calcium thiocyanate (Ca(SCN)$_2$) (No. 12) | r2SCAN (remark: without LO-TO splitting) | highest zone-center phonon: 2089 cm-1
Ga3Al2P3S3 (Pmm2) | DD-r2SCANH with spin-orbit coupling | calculated band gap: 3.0 eV
YZnGaO$_4$ (No. 160) | r2SCAN | volume: 12 Å³/atom
Hf3B2N2 (R-3m) | r2SCAN | density: 12.74 g/cm³ | energy above competing phases: 28 meV/atom | cohesive energy: 7.39 eV/atom | states at Fermi level: 0.20 per eV per atom
Ba$_4$Ti$_3$Si$_3$O$_{16}$ (No. 7) | r2SCAN | density: 4.37 g/cm³ | energy above competing phases: 19 meV/atom | cohesive energy: 6.44 eV/atom
BaNd$_3$ON$_3$ (No. 123) | r2SCAN (remark: 4f moments left out) | magnetic moment: 0.0 μB/atom
KAuS2 (Pmmm) | r2SCAN+rVV10 | formation energy: -0.7 eV/atom
HfRuSn (No. 189) | r2SCAN | calculated band gap: 0.0 eV
barium tritelluride (BaTe$_3$) (No. 113) | DD-r2SCANH with spin-orbit coupling | calculated band gap: 1.4 eV
cubic perovskite BaMoO3 (Pm-3m) | r2SCAN | formation energy: -2.6 eV/atom [experiment: formation enthalpy = -1227 kJ/mol (give or take 0.031, at 298 K, by bomb calorimetry and emf)]
LaOsSi$_3$ (No. 107) | PBEsol | rise of pressure for each kelvin at fixed volume and 300 K by PBEsol: 3.09 MPa/K
LiBF4 (Cmcm) | r2SCAN, harmonic | lowest optical phonon at Γ (negative if imaginary) by r2SCAN: 107 cm⁻¹ | highest phonon at Γ without the LO shift by r2SCAN: 1170 cm⁻¹ | lowest phonon among the waves that double the cell (negative if imaginary) by r2SCAN: 74 cm⁻¹ | most imaginary phonon (negative, or 0 if there is none) by r2SCAN: 0 cm⁻¹ | top of the phonon spectrum by r2SCAN: 1210 cm⁻¹ | mean phonon frequency by r2SCAN: 446 cm⁻¹
Sc$_2$RhPd (No. 225) | PBEsol | density: 7.40 g/cm³ | states at Fermi level: 0.58 per eV per atom
AgSeF$_5$ (No. 42) | rev-vdW-DF2 | volume: 18 Å³/atom
Cs$_2$SbP (No. 19) | r2SCAN+rVV10 | density: 4.38 g/cm³ | energy above competing phases: 47 meV/atom | cohesive energy: 2.55 eV/atom
Cs2RbNa3As2 (R-3m), temperature: 300 | PET-OMAD, anharmonic (SCPH), static frequency at 300 K (on a structure that the potential relaxed and DFT didn't) | static frequency of the lowest optical mode at Γ at 300 K by SCPH in a learned potential: 27 cm⁻¹
chalcopyrite copper gallium sulfide (No. 122) | r2SCAN | electronic permittivity by r2SCAN: 7.41 [experiment: electronic permittivity = 6.15 (chalcopyrite)]
CaEr2Hg6 (P6/mmm) | r2SCAN (remark: 4f moments left out; the magnetic order is undecided) | largest atomic moment: 0.09 μB | magnetisation: 0.02 T | size of the spin polarisation at Fermi level: 18 % | lead of parallel spins over the best other order: 2 meV per magnetic atom
CsUNbO6 (P21/c) | r2SCAN | formation energy: -3.0 eV/atom
K4HCl2 (R-3m) | r2SCAN, for the best-conducting or the mean polarisation | photon energy at which transitions between bands give an ε2 of 1 for the best-conducting or the mean polarisation: 4.87 eV | energy of the lowest plasmon for the best-conducting or the mean polarisation: 1.52 eV
C14 CaAl$_2$ (No. 194) | r2SCAN, for the best-conducting or the mean polarisation | energy of the lowest plasmon for the best-conducting or the mean polarisation: 13.19 eV
CaMg$_2$Sb$_2$ (No. 164) | r2SCAN | volume: 28 Å³/atom [experiment: volume = 28.51 Å³/atom (diffraction)]
Y$_2$MgSe$_4$ spinel | r2SCAN+rVV10 | formation energy: -2.0 eV/atom
LaRu4Sn2 (I4/mcm), element: Sn | PET-MAD, harmonic, on a structure that the potential relaxed and DFT didn't | root-mean-square displacement of Sn along one axis at 298 K by a learned potential: 0.094 Å